DFT results

Task: estimate the GGA-PBEsol result for the (010) surface plane of Cd5HgO6 (space group C2/m, No. 12) (film thickness 5.0 Å).
Answer: theoretical Eg 0.00 eV

Q: What does HISS give for the (11-20) surface plane of LaScNi2Si2 (space group P-3m1, No. 164) (film thickness 8.2 Å)?
A: The theoretical Eg is 0.00 eV.

Task: estimate the r²SCAN result for GeSbSe3 (space group R-3).
Answer: theoretical Eg 0.35 eV

Task: estimate the LDA (VWN) result for a free-standing 2D crystal of SnS2 (stannic sulfide) (space group R-3m, No. 166) (2 monolayers).
Answer: theoretical Eg 1.41 eV
Measurements on SnS2 (P-3m1) find a band gap of 2.27 eV (monolayer).

Task: estimate the HSE result for CdZn2HgSe3Te (space group Cm, No. 8).
Answer: theoretical Eg 1.11 eV

Q: What does GGA-PBEsol give for Y3Zn2Ag (space group P-3m1, No. 164)?
A: The theoretical Eg is 0.00 eV.

Task: estimate the HSE06@PBE result for Ga6PAs5 (space group Cm).
Answer: theoretical Eg 1.45 eV

Q: What does GGA-PBEsol give for Li2BaSrBi2 (space group P-3m1)?
A: The theoretical Eg is 0.31 eV.

Q: What does optB86b-vdW give for a (10-10) film of CuIn (about 11 Å thick)?
A: The theoretical Eg is 0.00 eV.

Q: What does HSE give for the (110) surface plane of Heusler ScCu2Ga (space group Fm-3m, No. 225) (film thickness 10.8 Å)?
A: The theoretical Eg is 0.00 eV.

Q: What does r²SCAN+D3(BJ) give for a free-standing 2D crystal of NbWSSe3 (space group Pmn2_1, No. 31) (number of layers: 1)?
A: The theoretical Eg is 0.00 eV.

Q: What does GGA-PBEsol give for AlGa2B3N6 (space group P31m)?
A: The theoretical Eg is 3.68 eV.

Q: What does HSE give for the (100) surface plane of Sc5Sb4S (space group I4/mmm, No. 139) (film thickness 4.0 Å)?
A: The theoretical Eg is 0.00 eV.

Q: What does PBE0 give for Zr4Pd4In2BiSb (space group I-4)?
A: The theoretical Eg is 1.23 eV.

Q: What does HSE give for Rb2NaP (space group P6_3/mmc, No. 194)?
A: The theoretical Eg is 0.84 eV.

Q: What does vdW-DF-cx give for the (110) surface of ScNiSn (space group F-43m) (4.3 Å film)?
A: The theoretical Eg is 0.00 eV.

Task: estimate the HSE result for zircon-type ScVO4 (space group I41/amd).
Answer: theoretical Eg 4.24 eV
In experiments on ScVO4 (I41/amd), the optical gap is 3.49 eV (77 K, lowest band of the luminescence excitation spectrum).

Task: estimate the HSE result for the (11-20) surface plane of CsY2TlSe4 (space group P-6m2, No. 187) (film thickness 10.3 Å).
Answer: theoretical Eg 2.52 eV

Task: estimate the HSE result for the (010) surface plane of Cs2AgCl7 (space group I4/mmm, No. 139) (film thickness 7.6 Å).
Answer: theoretical Eg 1.96 eV

Task: estimate the HSE result for the (111) surface of Na (space group Im-3m) (9.6 Å film).
Answer: theoretical Eg 0.00 eV
Measurements on bulk Na (bcc, Im-3m) find a band gap of 0 eV (a metal, no gap).

Q: What does HSE give for SrSe2 (space group C2/c)?
A: The theoretical Eg is 1.49 eV.

Task: estimate the r²SCAN+D3(BJ)-ATM result for V2Al3 (space group P4_132, No. 213).
Answer: theoretical Eg 0.00 eV

Q: What does GGA-PBEsol give for the (001) surface plane of BaTiO3 (barium metatitanate) (space group P2_1/m, No. 11) (film thickness 18.9 Å)?
A: The theoretical Eg is 3.71 eV.
Measurements on bulk BaTiO3 (tetragonal perovskite) find a band gap of 3.2 eV (approximate value).

Q: What does HSE give for a (010) film of LuYO4 (about 7 Å thick (on the ordered crystal's own axes), with Dy for the outermost Lu)?
A: The theoretical Eg is 4.00 eV.

Task: estimate the HISS+SOC result for a free-standing 2D crystal of PtTe2 (platinum ditelluride) (space group P6_3mc, No. 186) (4 monolayers).
Answer: theoretical Eg 0.00 eV
When PtTe2 (1T monolayer, P-3m1) is measured, the band gap is 0.51 eV (monolayer, film, scanning tunneling spectroscopy).

Q: What does r²SCAN give for the (100) surface of Hf2Ga5 (space group P4/mbm) (14.0 Å film)?
A: The theoretical Eg is 0.00 eV.

Q: What does r²SCAN give for the (010) surface plane of honeycomb lithium iridate (film thickness 4.2 Å)?
A: The theoretical Eg is 0.00 eV.
Experiment gives bulk Li2IrO3 (C2/m) a band gap of 0.34 eV (optical conductivity onset).

Task: estimate the DD-r²SCANH result for BaCdPCl (space group R3m, No. 160).
Answer: theoretical Eg 2.33 eV

Task: estimate the DFT-LDA result for Sr2OTe (space group Cmcm, No. 63).
Answer: theoretical Eg 1.29 eV

Task: estimate the HSE result for SrZnGa3 (space group Fmm2, No. 42).
Answer: theoretical Eg 0.00 eV

Task: estimate the HSE result for the (100) surface plane of Cs2PtHgBr6 (space group I4/mmm, No. 139) (film thickness 7.8 Å).
Answer: theoretical Eg 2.80 eV

Q: What does r²SCAN+SOC give for the (110) surface of Ag3Cu7 (space group P4mm) (7.7 Å film)?
A: The theoretical Eg is 0.00 eV.